Computed values

formula, symmetry, method, cell volume per atom [Å³ per atom], observed
CaY5In3, P63/mcm, DFT-r2SCAN, 28.6, -
rhombohedral Rb6SnBr8, "R-3, #148", r²SCAN+rVV10, 37.9, -
cubic La21Co8Sn7C12, "Fm-3m, #225", DFT-r2SCAN, 23.2, -
orthorhombic Mg6BiSb, "Amm2, #38", r²SCAN+rVV10, 24.6, -
NaHg2UCl6, Fm-3m, r²SCAN+U, 31.6, -
tetragonal Cr2Pt8P, "P4/mmm, #123", DFT-r2SCAN, 15.0, -
RbCoRuF6, P-1, r²SCAN+U, 15.6, -
CrP3O9, P-6c2, r²SCAN+U, 13.6, CrP3O9 (Cc): volume 11.93 Å³/atom (diffraction)
Li2Mg3MnO6, C2/m, r²SCAN+U, 8.7, -
rhombohedral Li2SrCu2Sb2, "R-3m, #166", DFT-r2SCAN, 21.4, -
monoclinic NaPtI4, "C2/m, #12", r²SCAN+rVV10, 33.4, -
hexagonal ScNi3Al2, "P6/mmm, #191", DFT-r2SCAN, 13.8, -
rhombohedral ScCu4Zn2Al, "R-3m, #166", DFT-r2SCAN, 13.6, -
Ti2Ni2Ir2GaAl, P-4m2, DFT-r2SCAN, 13.4, -
monoclinic Rb2AgCu2Cl6, "C2/m, #12", r²SCAN+rVV10, 26.1, -
RbIrF5, C2/c, DFT-r2SCAN, 16.6, -
monoclinic Na2Pb3HfSe6, "C2/m, #12", r²SCAN+rVV10, 26.3, -
orthorhombic SrZnAs2, "Pnma, #62", DFT-r2SCAN, 23.1, -
monoclinic Y4CPSe2, "P2/m, #10", DFT-r2SCAN, 21.9, -
trigonal KFeRhCl6, "P312, #149", r²SCAN+U+rVV10, 25.7, -
HfZrIr2, Cmcm, DFT-r2SCAN, 18.1, -
triclinic C17H17BrClNO3, "P-1, #2", r²SCAN+rVV10, 10.0, -
cubic Ti3CuAl2N, "Fd-3m, #227", DFT-r2SCAN, 13.2, -
Dy3Ru2Ge3, Cmcm, DFT-r2SCAN, 19.9, -